1. NaLi2Ga3S3Se3 (space group P31m): r2SCAN+D4 (remark: doubtful: it includes the strain energy of another functional's geometry) formation enthalpy -0.95 eV/atom
2. wurtzite CdSe (space group P63mc): PBE+D3(BJ) formation enthalpy -0.55 eV/atom; vs experiment: formation enthalpy -143 kJ/mol (298 K, experimental value quoted from handbooks)
3. Pt2STe (space group R3m), 2D sheet, layer number N = 1: optB88-vdW (remark: doubtful: it includes the strain energy of another functional's geometry) formation enthalpy -0.13 eV/atom
4. CuZnS2 (space group P-4m2): DFT (PBE) formation enthalpy -0.46 eV/atom
5. TaVP2 (space group Imm2): MACE-MPA-0 (machine-learned potential) formation enthalpy -0.83 eV/atom
6. D023 TiAl3 (space group I4/mmm): DFT (PBE) formation enthalpy -0.41 eV/atom; vs experiment: TiAl3 (DO22, I4/mmm): formation enthalpy -146.4 kJ/mol (298 K)
7. GeSSe (space group P3m1): RPBE+D3 formation enthalpy -0.19 eV/atom
8. Zr2CN (space group P4/mmm): PET-MAD-S 1.6 (machine-learned potential) formation enthalpy -1.57 eV/atom
9. Ga2In2AsSb3 (space group Cm): r2SCAN+rVV10 (remark: doubtful: it includes the strain energy of another functional's geometry) formation enthalpy -0.23 eV/atom
10. Sb4Se3Te3 (space group C2/m): SevenNet-l3i5 (machine-learned potential) formation enthalpy -0.20 eV/atom
11. B2CTe (space group R3m), sheet, 1 layer: optB86b-vdW (remark: doubtful: it includes the strain energy of another functional's geometry) formation enthalpy 0.82 eV/atom
12. Sb4SnGe7 (space group P2): PET-OMAD-S (machine-learned potential) formation enthalpy 0.16 eV/atom